Simulation summary

## tetragonal tetrafluorogermane (space group I4/mmm, tetragonal), at 2 GPa
PET-MAD-S 1.6+D3(BJ) (machine-learned potential) results
volume per atom: 10.8 Å3/atom
experimental value: GeF4 (I-43m) at ambient pressure: volume = 16.50 Å³/atom (diffraction)